First-principles data

Formula  Space group  System  expt.  Method  Remark  Workfunction [eV]
PtRu2GaAl2(100) surface  Cmmm  4.2-Å-thick slab  -  r2SCAN+rVV10+SOC  -  4.92
WSeTe  -  chlorine-for-tellurium substitution in a sheet, 1 in every 12 substituted  -  LDA  doubtful  3.53
NiFe  -  (101) thin film, thickness t ≈ 10 Å  -  PBEsol  -  5.04
Cd3SSe2  Immm  (001) surface, 5.9 Å film  -  TPSS  -  4.94
CoNi2Al3(10-10) surface  P-3m1  14.0-Å-thick slab  -  PBEsol  -  4.48
AlW2  Fmmm  (001) surface, 19.6 Å film  -  BLYP  -  4.82
tantalum(IV) carbide (TaC)  -  (001) thin film, thickness ~13 Å, Zr replacing the outermost Ta atoms  -  PBEsol  -  3.30
RuIr  -  (110) thin film, parent-cubic {100} orientation, thickness of about 8 Å, with replacement of the outermost iridium by germanium  -  LDA  -  4.80
hafnium monosilicide (HfSi)  P63/mmc  (10-10)-oriented surface, 12.9-Å-thick slab  -  PBE  -  4.48
ThCu2  P6/mmm  (11-20) surface, 10.8 Å film  -  optB86b-vdW  -  3.86
TaSnS4  P2/m  atomically thin sheet, N = 2 layers  -  r2SCAN  -  5.55
BaMn2P2(101) surface  I4/mmm  3.6-Å-thick slab  -  vdW-DF-C09  -  3.72
MoS2  -  P substituting for S in a sheet, 1 in 24  -  optB88-vdW  -  5.95
LiCrRu2(110) surface  Fm-3m  8.2-Å-thick slab  -  r2SCAN  doubtful  3.76
Zr2PbSi  Pmn21  (100) surface, 8.0 Å film  -  LDA  -  4.07
TiMoSi2(010) surface  P-6m2  5.8-Å-thick slab  -  LDA  -  4.02
Cr3S4-type FeTi2S4  C2/m  (001) surface, 10.5 Å film  -  PBE  -  4.55
CoCuSn2(10-10) surface  P-3m1  13.8-Å-thick slab  -  RPBE  -  3.89
titanium(III) nitride (TiN)  -  (110)-oriented surface, 4.5-Å-thick slab  TiN (Fm-3m): work function 4.5 eV (approximate value)  PBEsol  -  3.16
InS  Pnnm  (010) surface, 16.0 Å film  -  PBEsol+D3  -  4.47
Ti4InC2Sb  P-6m2  (11-20) surface, 8.0 Å film  -  PBE  -  3.76
Ti3MoSi2C6  C2  (100) surface, 14.5 Å film  -  r2SCAN+D3(BJ)  -  3.85
B20 ruthenium monosilicide(001) surface  -  7.0-Å-thick slab  -  PBEsol  -  4.79
Si3C(110) surface  Imm2  12.9-Å-thick slab  -  r2SCAN  -  4.65
WTiC2  -  (11-20) thin film, parent-cubic {110} orientation, thickness of about 8 Å, with replacement of the outermost titanium by hafnium  -  RPBE  -  3.83
carbon (C)  R-3m  atomically thin sheet, N = 2 layers  C (P63/mmc): work function 4.8 eV (film, 7 layers, Kelvin probe force microscopy in ultra-high vacuum)  revTPSS  doubtful  4.18
NiCu3  R-3m  (11-20) surface, 3.7 Å film  -  r2SCAN  doubtful  4.44
petříčekite (copper diselenide)  -  (010)-oriented surface, 6.1-Å-thick slab  -  PBE  -  5.14
Hf2TiC3(10-10) surface  P-3m1  5.5-Å-thick slab  -  PBEsol  -  3.77
hR6-calcium disilicide(11-20) surface  -  7.7-Å-thick slab  -  RPBE  -  3.16
ZnBi2O6  P42/mnm  (001) surface, 14.9 Å film  -  PBE  -  6.72
LiBe2PbGe(100) surface  P4/nmm  7.9-Å-thick slab  -  PBE  -  3.70